DFT results

monoclinic HfSSe [C2/m], under +0.75% shear between [010] and [001]; PBE+D3(BJ) (remark: doubtful); CBM effective mass 0.42 mₑ
orthorhombic zinc germanium dinitride [Pna2₁]; GGA-PBEsol; density 6.053 g/cm^3; mean nearest-neighbour distance 1.906 Å; unit-cell edge length a 5.459 Å; cell parameter along the b axis 6.420 Å; lattice parameter c 5.198 Å; minimum distance from Zn to any other atom 2.015 Å [observed: a = 5.454, b = 6.441, c = 5.194 Å (diffraction, on the paper's own axes)]